Simulation summary

GaSb (F-43m), in biaxial tension in (111), equal strains in the plane, free along its normal; DFT-r2SCAN (remark: on a coarse k-mesh that may miss the band edges); band-gap energy at the highest point of the r2SCAN stress–strain curve 0.00 eV
GaAs (gallium arsenide) (F-43m, No. 216), ordered alloy with Sb substituting for 1 of 4 As atoms, neutral Ga4As3Sb supercell, space group P-43m, uniaxial tension along [111], all other stress components relaxed; HSE06 on r2SCAN geometries (remark: on a coarse k-mesh that may miss the band edges); band gap at the r2SCAN peak stress (highest occupied to lowest unoccupied level, zero if the solute adds carriers) 0.00 eV
GaN (gallium nitride) (P6_3mc, No. 186), ordered alloy with Si substituting for 1 of 8 Ga atoms, hexagonal wurtzite, P3m1-symmetric Ga7SiN8 cell with no net charge, stretched along [0001], free of lateral and shear stress; DFT-r2SCAN (remark: on a k-mesh that may miss the band edges); computed band gap at 0% tensile strain (highest occupied to lowest unoccupied level, zero if the solute adds carriers) 0.00 eV; computed band gap at 1% tensile strain (highest occupied to lowest unoccupied level, zero if the solute adds carriers) 0.00 eV; computed band gap at 2.5% tensile strain (highest occupied to lowest unoccupied level, zero if the solute adds carriers) 0.00 eV; computed band gap at 5% tensile strain (highest occupied to lowest unoccupied level, zero if the solute adds carriers) 0.00 eV; computed band gap at 7.5% tensile strain (highest occupied to lowest unoccupied level, zero if the solute adds carriers) 0.00 eV; computed band gap at 10% tensile strain (highest occupied to lowest unoccupied level, zero if the solute adds carriers) 0.00 eV
AlSb (aluminum antimonide) (F-43m, No. 216), tensile loading in the [100] direction, uniaxial stress state; DFT-r2SCAN (remark: on a k-mesh that may miss the band edges); computed band-gap energy at 0% tensile elongation 1.50 eV; computed band-gap energy at 1% tensile elongation 1.45 eV; computed band-gap energy at 2.5% tensile elongation 1.38 eV; computed band-gap energy at 5% tensile elongation 1.27 eV; computed band-gap energy at 7.5% tensile elongation 1.15 eV; computed band-gap energy at 10% tensile elongation 1.04 eV
CdSe (cadmium selenide) (F-43m, No. 216), fully relaxed (111)[11-2] shear deformation; HSE06 on r2SCAN geometries (remark: on a coarse k-mesh that may miss the band edges); band-gap energy at the highest point of the r2SCAN stress–strain curve 0.93 eV
SiO2 (silica) (P4_12_12, No. 92), α-cristobalite structure, tension along [001] under uniaxial stress; HSE06 on r2SCAN geometries (remark: past the first instability in r2SCAN; on a coarse k-mesh that may miss the band edges); band-gap energy at the highest point of the r2SCAN stress–strain curve 2.22 eV
Ge (germanium) (Fd-3m, No. 227), ordered alloy with C substituting for 1 of 16 Ge atoms, neutral Ge15C supercell, space group F-43m, (111)[11-2] shear, all other stress components relaxed; HSE06 on r2SCAN geometries (remark: on a coarse k-mesh that may miss the band edges); band gap at the r2SCAN peak stress (highest occupied to lowest unoccupied level, zero if the solute adds carriers) 0.00 eV
CrSi2 (P6222), C40 structure; DFT-r2SCAN (remark: on a k-mesh that may miss the band edges); computed E_g 0.57 eV [measured: band gap = 0.35 eV]
InSb (indium antimonide) (F-43m, No. 216), fully relaxed (111)[1-10] shear deformation; HSE06 on r2SCAN geometries (remark: on a coarse k-mesh that may miss the band edges); band-gap energy at the highest point of the r2SCAN stress–strain curve 0.27 eV
C (carbon) (Fd-3m, No. 227), (111) cleavage through a layer of interstitial H, H areal density 36.48 nm⁻², i.e. 2 per 2D primitive cell, uncharged cell, interlayer spacing 1.54 Å at the cut; DFT-r2SCAN (remark: the guests by themselves already part the crystal; on a k-mesh that may miss the band edges); computed E_g (rigid opening δ = 0.25 Å) 3.28 eV; computed E_g (rigid opening δ = 0.45 Å) 3.15 eV; computed E_g (rigid opening δ = 0.65 Å) 3.04 eV; computed E_g (rigid opening δ = 0.9 Å) 2.94 eV; computed E_g (rigid opening δ = 1.4 Å) 2.77 eV; computed E_g (rigid opening δ = 2.2 Å) 2.74 eV
BAs (boron arsenide) (F-43m, No. 216), cleavage fracture on (111) planes, cleaved between atomic layers 2.07 Å apart, one surface B-terminated and the other As-terminated; DFT-r2SCAN (remark: on a k-mesh that may miss the band edges); computed E_g (rigid opening δ = 1.05 Å) 0.64 eV; computed E_g (rigid opening δ = 1.4 Å) 0.00 eV; computed E_g (rigid opening δ = 1.9 Å) 0.00 eV; computed E_g (rigid opening δ = 2.6 Å) 0.00 eV; computed E_g (rigid opening δ = 3.6 Å) 0.00 eV
AlN (aluminum nitride) (P6_3mc, No. 186), (10-10) cleavage with Cd replacing Al atoms at the fracture plane, wurtzite, 1.62 Cd atoms/nm² (1 per 4 primitive surface cells), charge-neutral supercell, cleaved across an interlayer spacing of 1.79 Å, both faces terminated by Al and N; DFT-r2SCAN (remark: on a k-mesh that may miss the band edges); computed electronic band gap (cleaved without relaxation, surfaces far apart) 0.38 eV